Computed values

With r2SCAN, we obtain for monoclinic Ba4 F2 O3 (space group C2/m, #12) a distance to the next valence band of 0.00 eV.
With r2SCAN+rVV10, we obtain for triclinic I2 S2 Zr1 (space group P-1, #2) a shear modulus of 10.2 GPa, a Young's modulus of 25.9 GPa, a Poisson ratio of 0.27, a density of 4.40 g/cm³, a hydrostatic bulk modulus of 16.1 GPa and a universal anisotropy index of 3.7.
Calculations on cubic Cd1 Co1 Ho4 (space group F-43m, #216) with r2SCAN yield a wavelength (dip in reflectance) of 610 nm and a reflectance (dip in reflectance) of 51 %.
With r2SCAN, we obtain for C54-titanium disilicide a shear modulus of 122 GPa, a Young's modulus of 287 GPa, a Poisson ratio of 0.18, a density of 4.12 g/cm³, a hydrostatic bulk modulus of 147 GPa and a universal anisotropy index of 0.43. In experiments on TiSi2 (Fddd), the shear modulus is 116.9 GPa (single crystal, Hill average of Nakamura's measured elastic constants), the Young's modulus is 260 GPa, the Poisson's ratio is 0.24, the density is 4.15 g/cm³ (orthorhombic, theoretical density) and the bulk modulus is 148.9 GPa (single crystal, Hill average of Nakamura's measured elastic constants).